Calculations on orthorhombic InB3N2P2 (#25) ((010) biaxial strain, ε = -3%) with rev-vdW-DF2 yield a spectral reflectance at 589 nm of 35.22 %, a 589 nm refractive index of 3.291, an extinction coefficient κ (λ = 589 nm) of 1.381, a 193 nm refractive index of 2.405 and an extinction coefficient κ (λ = 193 nm) of 0.737.
Calculations on tetragonal VSc2AsO8 (#82) with TASK yield a me* of 3.61 m_0.
With DFT-PBEsol, we obtain for monoclinic CuAg2NiO4 (#10) a DOS near EF (about ±0.2 eV) of 0.552 states/eV per atom, a spin polarization near EF of -19.89 % and a highest spin magnetic moment among all atomic sites of 0.479 Bohr magnetons.
Calculations on Ti2Ni7 (C2/m) with DFT-PBEsol yield a spectral reflectance at 589 nm of 63.80 %, a 589 nm refractive index of 3.476, an extinction coefficient κ (λ = 589 nm) of 4.287, a 193 nm refractive index of 0.789 and an extinction coefficient κ (λ = 193 nm) of 1.914.
Calculations on Sn3Ge5Te8 (Cm) with PET-MAD-S 1.6 (machine-learned potential) yield an incompressibility of 27 GPa.
Calculations on orthorhombic Ga2Ca5P4 (#64) (pressurized to 4 GPa) with DFT-r2SCAN yield a lattice parameter along the a axis of 5.511 Å, a b-axis lattice constant of 12.42 Å, a cell length c of 15.93 Å, a mass density of 2.824 g/cc, a mean nearest-neighbor separation of 2.555 Å and a minimum first-shell coordination distance d_min of P of 2.402 Å.
With AM05, we obtain for HfZr4N5 (I4/mmm) (remark: doubtful: it includes the strain energy of another functional's geometry) a ΔEf of -1.84 eV per atom.
Calculations on triclinic C6H4F8N2O6 (#2) (pressurized to 1 GPa) with DFT (LDA) (remark: doubtful) yield a reciprocal of the direction-averaged inverse hole effective mass of 7.172 m_0.
Calculations on rhombohedral TaLiS3 (#161) with MACE-MPA-0 (machine-learned potential) yield a ΔEf of -0.93 eV per atom.
Calculations on FeIrCuZn (F-43m) with DFT-PBEsol (remark: doubtful: the average over energy may be far from the value at the Fermi level itself, and can even change the other way) yield a DOS near EF (about ±0.2 eV) of 0.747 states/eV per atom.
Calculations on rhombohedral Hf3WS4Se4 (#160) with DFT-r2SCAN yield a DOS near EF (about ±0.4 eV) of 0.375 states/eV per atom.
Calculations on Ni2FeTaO6 (R3) with LAK yield a total magnetic moment per atom of 0.50 μ_B/atom.
Calculations on orthorhombic In3Se2S (#71) with DFT-r2SCAN yield a DOS near EF (about ±0.2 eV) of 0.412 states/eV per atom.
Calculations on orthorhombic RuF2I2 (#65) with vdW-DF2 (remark: doubtful: the gap is so narrow that the bands may be crossed or inverted) yield a computed electronic band gap of 0.09 eV.
With PBEsol+D3(BJ)-ATM, we obtain for monoclinic CaOF (#12) ((001) biaxial strain, ε = +1.2%) a me* of 1.32 m_0.
Calculations on monoclinic AuSb3O6 (#10) with DFT-PBEsol (remark: without LO-TO splitting) yield a highest optical phonon frequency at Γ of 598 cm⁻¹.
Calculations on hexagonal AuYO2 (#194) (uniaxial strain ∥ [11-20]: -1.5%) with AM05 yield a reciprocal of the direction-averaged inverse hole effective mass of 0.752 m_0.
Calculations on IrRh6In (P4/mmm) (+1.5% uniaxial strain along [001]) with rev-vdW-DF2 yield a DOS near EF (about ±0.2 eV) of 0.917 states/eV per atom.
Calculations on cubic Fe3LaO4 (#223) (at the lattice parameters of LaAg3O4) with DFT-HSE06 yield a computed electronic band gap of 0.00 eV.
Calculations on Ce2O3 (P-3m1) (-1.5% biaxial strain in the (11-20) plane) with SevenNet-l3i5 (machine-learned potential) yield an average volume per atom of 15.2 Å³ per atom. When unstrained Ce2O3 (P321) is measured, the volume is 15.80 Å³/atom (diffraction).
Calculations on monoclinic Sc2Ca2O5 (#12) with DFT-r2SCAN yield an average volume per atom of 13.0 Å³ per atom.
With PET-OMat-S+D3(BJ) (machine-learned potential), we obtain for orthorhombic C2Cl4N3P (#63) (uniaxial strain ∥ [001]: -2%) an average volume per atom of 19.2 Å³ per atom.
Calculations on orthorhombic GaAgPd4 (#65) with GAM yield an average volume per atom of 16.1 Å³ per atom.
Calculations on orthorhombic AuAgCs2S2 (#40) with DFT-r2SCAN (remark: doubtful: the gap is so narrow that the bands may be inverted) yield a reciprocal of the direction-averaged inverse hole effective mass of 0.193 m_0.
Calculations on TiTaSnS6 (Cm) with rVV10 yield a DOS near EF (about ±0.2 eV) of 0.289 states/eV per atom.
Calculations on triclinic C2H6N10S2 (#2) with r2SCAN+D3(BJ) (remark: doubtful: it includes the strain energy of another functional's geometry) yield a ΔEf of 0.18 eV per atom.
With DFT-PBEsol, we obtain for monoclinic Mn8PtPdCo2 (#12) (remark: doubtful) a computed electronic band gap of 0.00 eV.
With DFT-PBEsol, we obtain for monoclinic Al2Ga3N4Sb (#8) ((001) biaxial strain, ε = +3%) a maximum first-shell bond length around nitrogen of 2.053 Å and an ε⊥ (normal to the (001) plane) of -3.371 %.
With DFT-r2SCAN, we obtain for Ga2Al2NP3 (Cm) (-1% biaxial strain in the (100) plane) a computed electronic band gap of 0.58 eV.
With DFT-HSE06, we obtain for monoclinic PbZrBaO5 (#15) ((100) biaxial strain, ε = -1%) a lattice parameter along the a axis of 7.381 Å, a b-axis lattice constant of 9.901 Å, a cell length c of 7.794 Å, a mass density of 6.504 g/cc, a mean nearest-neighbor separation of 2.111 Å and a minimum first-shell coordination distance d_min of Pb of 2.038 Å.
Calculations on rhombohedral NbSeSH (#160) (uniaxial strain ∥ [11-20]: -1.5%) with PET-OMat-S+D3(BJ) (machine-learned potential) yield an average volume per atom of 15.4 Å³ per atom.
Calculations on tetragonal Mn2TiSc (#123) with vdW-DF-cx yield a computed electronic band gap of 0.00 eV.